F4 Mn1 Zn1 [I41/a, No. 88] / DFT-PBE (remark: not the ground state) / cell volume per atom 12.2 Å^3/atom
MnTe, sheet / DFT-PBE (remark: not the ground state) / N(E) within ~0.2 eV of EF 0.634 states/eV per atom / spin polarisation in the vicinity of the Fermi level 52.63 % / maximum site-projected spin moment 1.623 Bohr magnetons
ordered Sn0.25Ge0.25Si0.5O2 [Pmmm, No. 47] / DFT-PBEsol / computed direct gap Eg,dir 2.294 eV
AgHgAsS3 [Cc] / AM05 (remark: doubtful: it includes the strain energy of another functional's geometry) / ΔEf -0.10 eV/atom
SrBiO2I [Cmcm] / DFT-PBEsol / modulus of rigidity (Hill average) 22.95 GPa / Young's modulus E in the Hill approximation 58.11 GPa / isotropic Poisson ratio (VRH) 0.266 / isotropic aggregate VP 3.271 km s⁻¹ / polycrystalline shear wave velocity 1.847 km s⁻¹
Al1 Bi1 O6 Sr2 [Fm-3m, No. 225], pressure: 6 GPa / DFT (r2SCAN) (remark: doubtful) / hole eff. mass (directional harmonic avg.) 0.953 m₀
diamond cubic Si [Fd-3m] / MACE-MPA-0 (machine-learned potential) / Vickers hardness predicted by an empirical model 7.426 GPa / isotropic aggregate VP 8.158 km s⁻¹ / polycrystalline shear wave velocity 4.641 km s⁻¹ / Debye temperature (elastic) 561.9 K [experiment: Vickers hardness 11.7 GPa (175 g load), longitudinal speed of sound 8.99 km/s (single crystal), transverse speed of sound 5420 m/s (average value), Debye temperature 658 K (diamond)]
ordered Hf0.5Ti0.5O2 [I-4m2, No. 119], biaxial ε∥ = +1%, (001) plane / GW (G₀W₀@PBE) / computed direct gap Eg,dir 4.210 eV
Ta1 Ti1 W6 [Pmmm, No. 47], biaxial ε∥ = +0.8%, (001) plane / DFT (r2SCAN) / maximum first-shell W–neighbour separation r_max 2.786 angstrom / lattice strain Δd/d0 of the (001) planes -0.680 %
Ce1 N1 O4 [Cmcm, No. 63] / MACE-MPA-0 (machine-learned potential) / cell volume per atom 17.3 Å^3/atom
Hg1 N2 Sn1 [R3m, No. 160] / PET-MAD-S 1.6 (machine-learned potential) / cell volume per atom 16.3 Å^3/atom
C5 Sn6 [C2/m, No. 12], +2.25% shear, axes [010] and [001] / PBE+D3 / N(E) within ~0.4 eV of EF 0.307 states/eV per atom / E_strained − E_unstrained 1.472 meV/atom / shear stress 1.319 GPa
C2 Cr1 Ti1 [R-3m, No. 166], biaxial ε∥ = +1.6%, (11-20) plane / DFT-PBEsol / cell volume per atom 9.1 Å^3/atom
GeO2 [I41/amd] / DFT-PBEsol / computed Eg 2.36 eV [experiment: GeO2 (rutile, P42/mnm): band gap 4.68 eV]
WAs [P63mc] / DFT (r2SCAN) / ΔEf 0.51 eV/atom
GeSb2S4, sheet, -1% biaxial strain in its plane / DFT (r2SCAN) / computed direct gap Eg,dir 0.568 eV
F1 O2 Ta1 [P42/mmc, No. 131], pressure: 4.5 GPa / DFT-PBE / lattice constant a 3.943 angstrom / c-axis length 7.717 angstrom / ρ 6.419 g/cm^3 / avg. NN distance rNN 1.950 angstrom
CdBrI, sheet, +1.6% biaxial strain in its plane / DFT-PBEsol (remark: doubtful) / ionization potential (IP) 6.59 eV
Zr2Pt2S4Te3Se, sheet / DFT-PBE / E_vac − EF 4.59 eV
rutile HfO2 / DFT-PBEsol / lowest zone-center optical phonon frequency (negative if imaginary) 96.33 cm⁻¹ / average ε∞ 4.723 / long-wavelength index of refraction (isotropic average) 2.173 / optical birefringence (extraordinary minus ordinary) 0.134 [experiment: HfO2 (phase not stated): electronic permittivity 4 (refractive index squared), refractive index 2.08 (at 480 nm)]
ordered Ba0.5Sr0.5HfO3 [P4/mmm, No. 123], pressure: 5 GPa / DFT (LDA) / cell volume per atom 13.4 Å^3/atom
2H-WSe2, uniaxial [0001] strain of -1.5% / PBE+D3(BJ) / static k value 13.7 [experiment: unstrained WSe2 (P63/mmc): static permittivity 16 (in the basal plane)]
Ba2 O6 Pb1 Zr1 [P4/mmm, No. 123] / DFT-PBE / electron effective mass 0.19 m₀
ordered CuIn0.5Ga0.5O2 [P-3m1, No. 164] / r2SCAN+D3(BJ) / computed Eg 0.84 eV
MnFeCo6 [P4/mmm], -2.4% uniaxial strain along [110] / DFT (LDA) / computed Eg 0.00 eV
Si3Ge5 [Pmm2], -0.75% biaxial strain in the (100) plane / PET-OMat-S (machine-learned potential) (remark: without LO-TO splitting) / maximum zone-center phonon frequency (no LO-TO splitting) 458 cm⁻¹
Fe1 Ni1 [R-3m, No. 166] / PW91 / magnetic moment 1.55 μB/atom [experiment: Fe0.5Ni0.5 (alloy, Fm-3m): saturation moment per atom 1.56 μB (single crystal, 300 K, disordered, volume magnetization)]
Bi3 Y5 [P63/mcm, No. 193] / DFT-PBEsol / cell volume per atom 27.9 Å^3/atom [experiment: Bi3 Y5 (Pnma): volume 28.87 Å³/atom (diffraction)]
Ba3 O9 Ti2 Zr1 [Cmmm, No. 65], uniaxial [100] strain of -3% / DFT-PBE / E_strained − E_unstrained 10.42 meV/atom / σ (uniaxial, tension positive) -8.011 GPa
CsSrCl3 [Cmcm], +0.75% biaxial strain in the (100) plane / DFT-PBEsol / electron effective mass 0.41 m₀
Hf2Zr2C3N [R-3m], -2.4% biaxial strain in the (0001) plane / SevenNet-l3i5 (machine-learned potential) / cell volume per atom 12.3 Å^3/atom
Ca1 Mo1 O6 Sr2 [Fm-3m, No. 225] / HSE06@PBE / computed direct gap Eg,dir 3.973 eV [experiment: Ca1 Mo1 O6 Sr2 (P21/c): optical gap 2.7 eV (at room temperature, from the onset of optical absorption)]